{"compound": "wurtzite indium arsenide", "system": "(11-20)-plane biaxial strain: -2.4%", "method": "SevenNet-l3i5 (machine-learned potential)", "cell volume per atom [Å³/atom]": 29, "experiment": "unstrained InAs (F-43m): volume 27.79 Å³/atom (diffraction)"}
{"compound": "tetragonal Bi2SnTe4", "space_group": "I-4m2", "method": "DFT-r2SCAN", "cell volume per atom [Å³/atom]": 35}
{"compound": "monoclinic ordered Ta0.5Nb0.5VO5", "space_group": "Pm", "method": "DFT-PBEsol", "cell volume per atom [Å³/atom]": 13}
{"compound": "trigonal AlGa2AsSb2", "space_group": "P3m1", "method": "DFT-PBEsol", "cell volume per atom [Å³/atom]": 27}
{"compound": "rhombohedral magnesium silicon arsenide", "space_group": "R-3m", "method": "DFT-PBE", "cell volume per atom [Å³/atom]": 20}
{"compound": "rock salt indium nitride", "method": "DFT (LDA)", "cell volume per atom [Å³/atom]": 12, "experiment": "InN (P63mc): volume 15.39 Å³/atom (diffraction)"}
{"compound": "matlockite-type BaFBr", "space_group": "P4/nmm", "system": "under uniaxial strain of +1.2% in the [110] direction", "method": "DFT-PBE", "cell volume per atom [Å³/atom]": 26, "experiment": "unstrained BaFBr (P4/nmm): volume 25.20 Å³/atom (diffraction)"}
{"compound": "tetragonal ordered Zr0.5Ti0.5O2", "space_group": "I-4m2", "method": "DFT-PBEsol", "cell volume per atom [Å³/atom]": 13}
{"compound": "Cs2AgSbBr6", "space_group": "P4/mmm", "method": "DFT-PBEsol", "cell volume per atom [Å³/atom]": 35}
{"compound": "tetragonal VPbO3", "space_group": "P4mm", "system": "AFM, alternating (001) planes", "method": "PBE+D3(BJ)", "cell volume per atom [Å³/atom]": 14, "experiment": "VPbO3 (P4mm): volume 13.53 Å³/atom (300 K, diffraction)"}
{"compound": "trigonal Sc2YLaO6", "space_group": "P3m1", "method": "SevenNet-l3i5 (machine-learned potential)", "cell volume per atom [Å³/atom]": 13}
{"compound": "wurtzite zinc telluride", "space_group": "P6_3mc", "method": "Stillinger-Weber (force field)", "cell volume per atom [Å³/atom]": 28, "experiment": "volume 27.59 Å³/atom (diffraction)"}
{"compound": "monoclinic Ga2AlLuO6", "space_group": "Cm", "method": "DFT-r2SCAN", "cell volume per atom [Å³/atom]": 12}
{"compound": "orthorhombic Ni4Tb11Mg9", "space_group": "Cmmm", "method": "DFT-PBE", "cell volume per atom [Å³/atom]": 24}
{"compound": "cinnabar cadmium telluride", "space_group": "P3_121", "method": "DFT-PBEsol", "cell volume per atom [Å³/atom]": 30, "experiment": "CdTe (F-43m): volume 34.01 Å³/atom (diffraction)"}
{"compound": "Cd4SSe2Te", "space_group": "Pm", "system": "-1% biaxial strain in the (001) plane", "method": "DFT (LDA)", "cell volume per atom [Å³/atom]": 28}